DFT results

Within rVV10, PbSnO2 (Cmc21) is found to have an electron effective mass of 0.28 m_e.
Within DFT-PBE, tantalum molybdenum nitride (TaMoN₂) (C2/m, #12) (-1.6% uniaxial strain along [010]) is found to have a volume of 10 Å³/atom.
Within HSE06@PBE, rutile germanium(IV) oxide (+2% biaxial strain in the (001) plane, other dimensions held) is found to have a calculated smallest direct gap of 2.895 eV. When unstrained GeO2 (rutile, P42/mnm) is measured, the optical gap is 5.35 eV (direct-allowed transition).
Within LAK, Fe₂CoMn intermetallic (R3̄m, #166) is found to have a density of states within about 0.2 eV of the Fermi level of 0.579 states/eV per atom, a mean Fermi velocity of 4.314 10⁵ m/s, a spin polarisation near the Fermi level of -31.91 % and a largest spin moment on one atom of 2.795 μB.
Within DFT-r2SCAN, LaLuO₃ (lanthanum lutetium oxide) (P3m1, #156) is found to have a calculated smallest direct gap of 4.877 eV. As measured, LaLuO3 (Pnma) has an optical gap of 5.6 eV (at an unstated temperature, on a single crystal).
In6AlGaS8 (Amm2) (-1.2% biaxial strain in the (010) plane) was studied in MACE-MPA-0 (machine-learned potential), where its volume equals 27 Å³/atom.
Within rev-vdW-DF2, tetragonal bismuth iron oxide is found to have a calculated band gap of 0.4 eV.
Within PET-OMat-S (machine-learned potential), SnSeTe (P3m1, #156) (remark: doubtful: it includes the strain energy of another functional's geometry) is found to have a formation energy of -0.2 eV/atom.
Fe₂Ni₅ intermetallic (R3̄m, #166) (+0.75% biaxial strain in the (11-20) plane) was studied in MACE-MPA-0 (machine-learned potential), where its energy relative to the unstrained cell equals 1.453 meV/atom and its mean in-plane stress, positive in tension equals 2.725 GPa.
Within DFT-r2SCAN, Ga4PAsSb2 (Pm) (-1.2% uniaxial strain along [100]) is found to have an energy relative to the unstrained cell of 0.903 meV/atom and a uniaxial stress, positive in tension of -0.900 GPa.
Within DFT-r2SCAN, Ta (elemental tantalum) (Im3̄m, #229) (+1.5% biaxial strain in the (110) plane) is found to have a density of states within about 0.2 eV of the Fermi level of 1.310 states/eV per atom, a mean Fermi velocity of 5.962 10⁵ m/s and a mean in-plane stress, positive in tension of 3.687 GPa.
Within DFT-PBEsol, Ga₃P₂As (I4̄m2, #119) is found to have a formation energy of -0.4 eV/atom.
β-moly disilicide (P6₂22, #180) was studied in DFT-PBEsol, where its elastic constant C44 equals 148.6 GPa, its Poisson's ratio (Hill average) equals 0.210, its longitudinal speed of sound in a polycrystal equals 8.254 km/s, its transverse speed of sound in a polycrystal equals 5.002 km/s and its elastic Debye temperature equals 696.0 K. Measurements on MoSi2 (I4/mmm) find a Poisson's ratio of 0.17 (ceramic) and a Debye temperature of 684 K.
Within DFT-PBE, CoO (cobaltous oxide) (P4₂/mmc, #131) (remark: doubtful) is found to have a magnetic moment of 0.2 μB/atom.
PbSiSb2 (R3m) was studied in DFT (LDA), where its formation energy equals 0.3 eV/atom.
Within DFT-PBEsol, HgZn3S4 (Pm) (remark: without LO-TO splitting) is found to have a highest zone-center phonon of 340 cm-1.
Within r2SCAN+rVV10, Pb₂ScNbO₆ (PSN) (Pmm2, #25) (remark: doubtful) is found to have a hole mass (harmonic mean over directions) of 0.577 m_e.
Within DFT-PBE, Na₂H₂SbCl (Pm, #6) (at 3 GPa) (remark: doubtful) is found to have a hole mass (harmonic mean over directions) of 0.756 m_e.
NiCoSi2 (P21) was studied in DFT-PBE, where its formation energy equals -0.5 eV/atom.
CoCu₃Al₅ intermetallic (P2/m, #10) (at 4 GPa) was studied in PW91, where its density of states within about 0.2 eV of the Fermi level equals 0.425 states/eV per atom and its spin polarisation near the Fermi level equals -3.78 %.
rock-salt scandium(III) nitride (+1.2% uniaxial strain along [110]) was studied in DFT-PBEsol, where its volume equals 11 Å³/atom. In the lab, unstrained ScN (Fm-3m) shows a volume of 11.46 Å³/atom (diffraction).
Within DFT-PBEsol, indium gallium selenide (InGaSe₃) (R3c, #161) is found to have a calculated band gap of 0.0 eV.
Within revPBE, KNbCl6 (F-43m) (remark: doubtful: it includes the strain energy of another functional's geometry) is found to have an energy relative to the P21 structure of -1.96 meV/atom.
Within revPBE, Sc2MnFeO6 (R3) (remark: not the ground state) is found to have a magnetic moment of 0.7 μB/atom.
molybdenum vanadium carbide (MoVC) (P3m1, #156) was studied in DFT (LDA), where its volume equals 11 Å³/atom.
Fe₄Co₃Ni intermetallic (Im3̄m, #229) was studied in PET-OMat-S (machine-learned potential) (remark: without LO-TO splitting), where its highest zone-center phonon equals 284 cm-1.
Within SevenNet-l3i5 (machine-learned potential), europium zinc aluminum phosphide (EuZnAlP₂) (P2/m, #10) (remark: doubtful: it relaxed to a cell whose proportions differ from the given one's by over 8%) is found to have a shear modulus (Hill average) of 23.98 GPa, a Young's modulus (Hill average) of 63.39 GPa, a highest zone-centre vibration of the computed cell of 295.2 cm⁻¹ and an energy relative to the P21/m order of -2.353 meV/atom.
δ-niobium(III) nitride (on the lattice of HfN) was studied in DFT-PBEsol, where its mean distance to the nearest neighbour equals 2.245 Å and its mean distance from the Nb site to its 6 nearest neighbours equals 2.245 Å.
Within DFT-PBE, zinc cobalt germanide (ZnCo₂Ge) (Fm3̄m, #225) is found to have a formation energy of -0.1 eV/atom.
Within optB88-vdW, GeSi₅ (P3m1, #156) (+2.25% biaxial strain in the (0001) plane, other dimensions held) is found to have an energy relative to the unstrained cell of 13.47 meV/atom and a mean in-plane stress, positive in tension of 4.348 GPa.
Within PET-MAD-S 1.6 (machine-learned potential), Hf2AuCuSi4 (P-4m2) (+0.8% biaxial strain in the (110) plane) is found to have an energy relative to the unstrained cell of 1.560 meV/atom and a mean in-plane stress, positive in tension of 1.971 GPa.
Within PET-OMAD-S (machine-learned potential), TiO₂ (titanium(IV) oxide) (Fd3̄m, #227) is found to have a volume of 24 Å³/atom. Experimentally, TiO2 (P42/mnm) has a volume of 10.41 Å³/atom (diffraction).